C66: calculated and measured

### TmPO4 (I41/amd)
| source | value | notes |
|---|---|---|
| DFT (PBE) | 22.4 GPa | calculated |
| DFT (PBEsol) | 22.3 GPa | calculated |
| rev-vdW-DF2 | 21.2 GPa | calculated |
| hybrid DFT (HSE06) | 23.3 GPa | calculated |
| DFT-LDA | 23.1 GPa | calculated |
| DFT (r2SCAN) | 23.3 GPa | calculated |
| PBE0 | 23.2 GPa | calculated |
| optB86b-vdW | 20.8 GPa | calculated |
| measured | 16 GPa | zircon, earlier measurement |

### layered perovskite Sr2RuO4 (I4/mmm)
| source | value | notes |
|---|---|---|
| HSE06+D3 | 62.3 GPa | calculated |
| AM05 | 58.8 GPa | calculated |
| PBE0 | 58.8 GPa | calculated |
| hybrid DFT (HSE06) | 58.9 GPa | calculated |
| HSEsol | 59.2 GPa | calculated |
| vdW-DF-cx | 61.1 GPa | calculated |
| DFT (PBEsol) | 59.5 GPa | calculated |
| DFT (PBE) | 55.7 GPa | calculated |
| measured | 65.5 GPa | tetragonal layered perovskite, single crystal, 4 K, resonant ultrasound spectroscopy |
| measured | 61.2 GPa | 300 K, resonant ultrasound spectroscopy |

### tetragonal SrMoO4
| source | value | notes |
|---|---|---|
| DFT (r2SCAN) | 46 GPa | calculated |
| measured | 42 GPa | tetragonal, single crystal, 298 K |
| measured | 47.55 GPa | single crystal |
| measured | 47.5 GPa | tetragonal |

### tetragonal PbTiO3 (P4mm)
| source | value | notes |
|---|---|---|
| DFT (r2SCAN) | 103 GPa | calculated |
| measured | 104 GPa | Brillouin scattering |
| measured | 97 GPa | single crystal, Brillouin scattering |